Pr3Rh4Sn13 (Pm-3n): theory against experiment

Volume
- experiment: 22.80 Å³/atom (diffraction)
- calculated, r²SCAN: 23.34 Å³/atom